DFT results

Co$_6$TiSi$_2$Ge$_4$ (space group P-6m2) / DFT-LDA (remark: doubtful: it includes the strain energy of another functional's geometry) / formation energy -0.5 eV per atom
In$_2$Y$_3$N$_5$ (space group R-3m), Zn atom occupying an In lattice site (Zn$_{In}$), 1 in every 6 substituted / SevenNet-l3i5 (machine-learned potential) / substitution energy 0.4 eV
PtSnSe$_4$ (space group P2/c), atomically thin sheet, 1 monolayer / hybrid DFT (HSE06) / computed band gap 2.1 eV
NaS (space group P31m), neutral interstitial H (H$_{i}$), 36-atom host supercell / vdW-DF-cx (remark: doubtful) / net spin moment of the cell 0.087 μB / largest spin moment on one atom 0.023 μB
HfSeTe, Nb substituting for Hf in a sheet, 25% Nb / SCAN / density of states within about 0.4 eV of the Fermi level 0.335 states/eV per atom
B1 RbCl, (001) facet, film thickness 13.4 Å / DFT (r2SCAN) / electron affinity 0.8 eV [experiment: RbCl (Fm-3m): electron affinity 0.5 eV (film, photoelectric yield with synchrotron radiation)]
HfSiC$_2$ (space group R3m) / MACE-MPA-0+D3(BJ) (machine-learned potential) / volume 13 Å³ per atom
Hf2TiN3 (space group P-3m1), neutral N vacancy (next to 3 Hf and 3 Ti), 24-atom cell / DFT (PBEsol) / density of states within about 0.4 eV of the Fermi level 0.371 states/eV per atom
Ca$_3$BN$_3$ (space group P4/mmm) / DFT (PBEsol) / computed widest gap near the Fermi level 0.496 eV / computed gap between filled and empty levels 0.496 eV
cubic BAs (space group F-43m), (110) facet, film thickness 6.8 Å / DFT (PBE) / electron affinity 4.8 eV
Al$_2$CS (space group R3m) / DFT (PBE) / density of states within about 0.2 eV of the Fermi level 0.133 states/eV per atom
CuAl2-type CrSb$_2$ / MACE-MPA-0 (machine-learned potential) / formation energy 0.2 eV per atom
SnHfS$_2$Se$_2$ (space group Pm), atomically thin sheet, 2 layers thick / PBE+D3(BJ) (remark: doubtful) / work function 5.8 eV
Ta$_2$O$_5$ (space group Cmmm), neutral Ta vacancy defect (Vac$_{Ta}$), 28-atom cell, O-rich growth conditions / optB86b-vdW (remark: doubtful: it includes the strain energy of another functional's geometry) / formation energy 3.2 eV
SnSi2CGe2 (space group Imm2), (010) surface, 5.8 Å film / PET-OMat-S (machine-learned potential) / surface energy 0.9 J/m²
HfSeS (space group P3m1) / PBE+D3(BJ) / volume 23 Å³ per atom